First-principles data

[HSE06@PBE] orthorhombic HZO (HfZrO4) [Cmmm], point defect V_{O}^{0} (next to 2 Hf and 1 Zr), 24-atom cell: theoretical widest DOS gap near the Fermi level EF = 3.342 eV, theoretical energy gap between occupied and unoccupied states = 1.821 eV
[DFT (PBE)] cubic barium fluoride: theoretical widest DOS gap near the Fermi level EF = 6.871 eV, theoretical energy gap between occupied and unoccupied states = 6.871 eV; vs expt.: band gap = 10.5 eV
[DFT (PBE)] BN, O substituting for N in a sheet, 1 in 16: theoretical widest DOS gap near the Fermi level EF = 4.486 eV, theoretical energy gap between occupied and unoccupied states = 0.000 eV
[DFT (PBE)] orthorhombic Cd3ZnSeS3 [Pmm2]: theoretical widest DOS gap near the Fermi level EF = 1.015 eV, theoretical energy gap between occupied and unoccupied states = 1.015 eV
[WC] rhombohedral InAlSn2O6 [R3], point defect In_{i}^{0}, 40-atom cell: theoretical widest DOS gap near the Fermi level EF = 0.714 eV, theoretical energy gap between occupied and unoccupied states = 0.000 eV
[rVV10] trigonal MgCdHgS3 [P3m1], point defect V_{S}^{0} (next to 1 Cd and 3 Mg), 24-atom cell: theoretical widest DOS gap near the Fermi level EF = 0.955 eV, theoretical energy gap between occupied and unoccupied states = 0.955 eV
[LAK] gamma-indium monoselenide [R3m]: theoretical widest DOS gap near the Fermi level EF = 1.143 eV, theoretical energy gap between occupied and unoccupied states = 1.143 eV; vs expt.: band gap = 1.35 eV (at an unstated temperature, from exciton peaks in transmission)
[HSE06@PBE] trigonal Cd3Se2Te [P3m1]: theoretical widest DOS gap near the Fermi level EF = 0.853 eV, theoretical energy gap between occupied and unoccupied states = 0.853 eV
[r2SCANh] MgZnO2 [R-3m], N substituting for O, 1 in 14: theoretical widest DOS gap near the Fermi level EF = 3.082 eV, theoretical energy gap between occupied and unoccupied states = 0.000 eV, total magnetization of the cell = 1 Bohr magnetons, largest atomic spin magnetic moment = 0.454 Bohr magnetons; vs expt.: Mg0.5Zn0.5O (alloy): band gap = 4.5 eV (film)
[r2SCAN+rVV10] monoclinic In2GaAl2As5 [Cm], point defect Sn_{In} (site 2 of 2), 1 in 6: theoretical widest DOS gap near the Fermi level EF = 0.612 eV, theoretical energy gap between occupied and unoccupied states = 0.000 eV
[PBEsol+D3(BJ)] orthorhombic Cd3BeS2Se2 [Cmm2], point defect Cu_{Be}, 1 in 4: theoretical widest DOS gap near the Fermi level EF = 0.928 eV, theoretical energy gap between occupied and unoccupied states = 0.000 eV
[DFT (LDA)] trigonal W2Se3Te [P3m1]: theoretical widest DOS gap near the Fermi level EF = 0.690 eV, theoretical energy gap between occupied and unoccupied states = 0.690 eV
[SCAN] tetragonal bismuth oxysulfide (Bi2O2S) [I4/mmm], point defect N_{O}, 1 in 10: theoretical widest DOS gap near the Fermi level EF = 1.133 eV, theoretical energy gap between occupied and unoccupied states = 0.000 eV
[PBE+D3(BJ)] stishovite (silica) [P42/mnm]: theoretical widest DOS gap near the Fermi level EF = 5.581 eV, theoretical energy gap between occupied and unoccupied states = 5.581 eV; vs expt.: optical gap = 8.75 eV (single crystal, 290 K, optical absorption threshold)
[DFT (LDA)] orthorhombic Sn2GeSiO8 [Cmmm]: theoretical widest DOS gap near the Fermi level EF = 0.779 eV, theoretical energy gap between occupied and unoccupied states = 0.779 eV
[HSE06@PBE] MoSSe [P3m1], neutral S vacancy (site 4 of 4), 36-atom cell: theoretical widest DOS gap near the Fermi level EF = 0.488 eV, theoretical energy gap between occupied and unoccupied states = 0.488 eV; vs expt.: MoSSe (P3m1): optical gap = 1.68 eV (film, 1 layer, photoluminescence)
[DFT (PBE)] trigonal Ga3PAs2 [P3m1], point defect Se_{P}, under +0.5% of biaxial strain in the (0001) plane ({111} on the underlying cubic axes), 1 in 4: theoretical widest DOS gap near the Fermi level EF = 0.276 eV, theoretical energy gap between occupied and unoccupied states = 0.000 eV
[hybrid DFT (HSE06)] tetragonal Sr2ZrTiO6 [I4/m], point defect F_{O} (4-fold site), 16.7% F: theoretical widest DOS gap near the Fermi level EF = 2.785 eV, theoretical energy gap between occupied and unoccupied states = 1.292 eV, total magnetization of the cell = 0.999 Bohr magnetons, largest atomic spin magnetic moment = 0.830 Bohr magnetons
[HSE06@PBE] InGaSeTe, sheet: theoretical widest DOS gap near the Fermi level EF = 1.164 eV, theoretical energy gap between occupied and unoccupied states = 1.164 eV
[DFT (r2SCAN)] BaSr2Ti3O9 [P-3m1], Cl substituting for O (site 2 of 2), 1 in 18: theoretical widest DOS gap near the Fermi level EF = 2.134 eV, theoretical energy gap between occupied and unoccupied states = 0.000 eV
[HSE06@PBE] orthorhombic silicon disulfide, point defect P_{S}, 1 in 24 (remark: doubtful): theoretical widest DOS gap near the Fermi level EF = 1.767 eV
[optB88-vdW] MgZnSnGeO6 [R3]: theoretical widest DOS gap near the Fermi level EF = 2.414 eV, theoretical energy gap between occupied and unoccupied states = 2.414 eV
[DFT (LDA)] orthorhombic PbSnS2 [Amm2]: theoretical widest DOS gap near the Fermi level EF = 0.483 eV, theoretical energy gap between occupied and unoccupied states = 0.483 eV; vs expt.: PbSnS2 (Pnma): optical gap = 1.05 eV
[hybrid DFT (HSE06)] trigonal HfZrS2Se2 [P3m1]: theoretical widest DOS gap near the Fermi level EF = 1.154 eV, theoretical energy gap between occupied and unoccupied states = 1.154 eV